Computed values

Formula, Space group, System, expt., Functional, Remark, Result
rhombohedral SiC, R3m, -, "SiC (hexagonal, P63mc): band gap 3.26 eV", HSE, -, calculated band gap 1.24 eV
hcp Ag, P6_3/mmc, "substitutional germanium impurity, 1 of 36 replaced", -, r2SCAN+D3(BJ), -, density of states within about 0.4 eV of the Fermi level 0.266 states/eV per atom
SnHfS2Se2, -, freestanding sheet, -, LAK, doubtful, electron affinity 6.00 eV
bcc Cr, -, -, volume 11.99 Å³/atom (diffraction), GGA-PBE, -, volume 11.5 Å³/atom
ScCu2InO4, P-3m1, "Zr substituting for Sc, 1 in 4", -, LDA, -, lattice constant a 3.246 Å; lattice constant c 11.37 Å; mean distance from the doped site to its 6 nearest neighbours 2.106 Å; change in volume per atom 1.781 %
B1 AlN, -, -, "AlN (wurtzite, P63mc): formation enthalpy -1.65 eV/atom (300 K)", LAK, doubtful: it includes the strain energy of another functional's geometry, formation energy -1.39 eV/atom
SiGe, R-3m, -, "Si0.5Ge0.5 (alloy, amorphous): optical gap 1.45 eV (film, hydrogenated a-Si,Ge:H, about 50 at.% Ge, glow discharge, Tauc plot)", PBE0@PBE, -, calculated band gap 1.51 eV
orthorhombic hafnium platinum silicide HfPtSi, Pnma, "(010) facet, 7.7 Å thick layer", -, GGA-PBE, doubtful: it includes the strain energy of another functional's geometry, surface energy 2.36 J/m2
trigonal Al2Ga6TeSe7, P3m1, -, -, r2SCAN+D3(BJ), -, calculated widest gap near the Fermi level 0.746 eV; calculated gap between filled and empty levels 0.746 eV
InAl2P3, P3m1, "Zn substituting for Al (site 1 of 2), 1 in 8", -, TPSS, doubtful: it includes the strain energy of another functional's geometry, substitution energy 1.52 eV
Ni3Sn4, C2/m, "(110) surface, 7.7 Å film", -, GGA-PBE, -, mean distance to the nearest neighbour 2.558 Å; distance between the film's outermost nuclei 7.010 Å; shortest distance between two atoms 2.520 Å
monoclinic tin germanide Sn4Ge3, C2/m, -, -, LDA, doubtful: it includes the strain energy of another functional's geometry, formation energy 0.16 eV/atom
orthorhombic Nb2GeSe, Imm2, "(100) facet, 6.9 Å thick layer", -, GGA-PBE, -, density of states within about 0.2 eV of the Fermi level 0.879 states/eV per atom
β-Ga2Se3, Cc, "(010) facet, 11.7 Å thick layer", -, GGA-PBE, doubtful: it includes the strain energy of another functional's geometry, surface energy 0.31 J/m2
AlAg3, Pm-3m, -, "AlAg3 (Mn type (cP20), P4332): density 8.7 g/cm³", GGA-PBEsol, -, density 8.981 g/cm³; mean distance to the nearest neighbour 2.841 Å; lattice constant a 4.017 Å; mean distance from Al to its 12 nearest neighbours 2.841 Å; mean distance from Ag to its 12 nearest neighbours 2.841 Å
rocksalt SnAs, Fm-3m, "silicon incorporated on the arsenic sublattice, 1 of 16 replaced", -, LDA, -, density of states within about 0.4 eV of the Fermi level 0.353 states/eV per atom